Simulation summary

FeSi-type RuSi in P213 / HSE06 hybrid DFT / calculated E_g (direct) 0.83 eV [experiment: band gap 0.31 eV (activated resistivity)]
hexagonal NbFeB in P-62m / r2SCAN meta-GGA / mass per unit volume 7.94 g/cm³ / formation energy with respect to competing phases 62 meV/atom / cohesive energy 6.27 eV atom⁻¹ / DOS at the Fermi level 0.40 per eV per atom
orthorhombic V2Rh5Si in Pbam / r2SCAN meta-GGA / elastic shear modulus 98 GPa / modulus of elasticity 259 GPa
monoclinic Co3In2O8 in C2/m / r2SCAN meta-GGA (remark: the magnetic order is undecided) / largest atomic magnetic moment 0.32 Bohr magnetons / magnetisation μ_0M 0.09 T / abs(P(E_F)) 100 % / energy change from FM to the most stable non-FM ordering 3 meV per magnetic atom
tetragonal PbSnO4 in I-4 / r2SCAN meta-GGA / mass per unit volume 5.10 g/cm³ / formation energy with respect to competing phases 433 meV/atom / cohesive energy 3.89 eV atom⁻¹
Chevrel-phase YMo6S8 in R-3 / r2SCAN meta-GGA / heat of formation -1.1 eV atom⁻¹
cubic MnSc2O4(2 1 0) surface in Fd-3m / r2SCAN meta-GGA / surface energy γ 1.6 J/m²
monoclinic AgInTeSe in Cc / HSE06 hybrid DFT / calculated band gap 0.9 eV
hexagonal Ca2NI in P63/mmc / r2SCAN meta-GGA / atomic volume 23 Å³ per atom
TlCu2Se2S in Cmc21 / r2SCAN meta-GGA / heat of formation -0.3 eV atom⁻¹
monoclinic Sm2RhGe2 in C2/m / r2SCAN meta-GGA / atomic volume 22 Å³ per atom
cubic Zr3N4 / diffusion Monte Carlo on cohesion (with LDA's fixed nodes) / DMC cohesive energy 7.05 eV atom⁻¹
orthorhombic (NH4)4(CO3)(HCO3)2·H2O in Fmm2 / r2SCAN+rVV10 / net magnetic moment μ 0.0 Bohr magnetons per atom
hexagonal Zr3Al3C5 in P63/mmc / r2SCAN meta-GGA / bulk modulus K 206 GPa [experiment: bulk modulus 202 GPa (ceramic)]
clinoenstatite-type MgGeO3(1 1 0) surface / r2SCAN meta-GGA / surface energy γ 1.0 J/m²
Ca2AlCrO5 in Ima2 / r2SCAN meta-GGA / mass per unit volume 3.76 g/cm³ / formation energy with respect to competing phases 0 meV/atom / cohesive energy 5.90 eV atom⁻¹